Task: estimate the r2SCAN result for ordered ZnGe0.5Si0.5N2 (space group I-4).
Answer: volume 11 Å³/atom

Task: estimate the PBEsol result for aluminum oxyhydroxide (space group R3m).
Answer: volume 8 Å³/atom
Experiment gives AlO(OH) (Pnma) a volume of 7.38 Å³/atom (diffraction).

Q: What does r2SCAN give for GeSi6Se12S2 (space group I-4)?
A: The volume is 44 Å³/atom.

Task: estimate the r²SCAN+U result for CaNi4O8 (space group R-3m).
Answer: volume 12 Å³/atom

Task: estimate the r2SCAN result for Au4Al3 (space group Im-3m).
Answer: volume 17 Å³/atom

Task: estimate the r2SCAN result for Al3Zr7N11 (space group P31m).
Answer: volume 12 Å³/atom

Q: What does PBEsol give for TaNb2Se (space group P4/nmm)?
A: The volume is 18 Å³/atom.

Task: estimate the r2SCAN result for SrBiO2I (space group Cmcm).
Answer: volume 23 Å³/atom
Experiment gives SrBiO2I (Cmcm) a volume of 22.80 Å³/atom (diffraction).

Q: What does r2SCAN give for Zr4Al2C5 (space group P-3m1)?
A: The volume is 13 Å³/atom.

Task: estimate the r2SCAN result for Mg4BeSi10O25 (space group Cmme).
Answer: volume 14 Å³/atom

Task: estimate the r2SCAN result for MgMo2O6 (space group P42/mnm).
Answer: volume 11 Å³/atom

Task: estimate the r2SCAN result for ordered Cs0.5Na0.5Fe2As2 (space group P4/mmm).
Answer: volume 22 Å³/atom

Q: What does r²SCAN+U give for strontium copper tellurate (space group I4/m)?
A: The volume is 13 Å³/atom.
Measurements on it find a volume of 12.49 Å³/atom (diffraction).

Task: estimate the r²SCAN+U result for MgFeP2O7 (space group P-1).
Answer: volume 11 Å³/atom

Q: What does r²SCANh give for BaPbTi2O6 (space group P63mc)?
A: The volume is 13 Å³/atom.

Q: What does r2SCAN give for Bi3S4Cl (space group P21/m)?
A: The volume is 27 Å³/atom.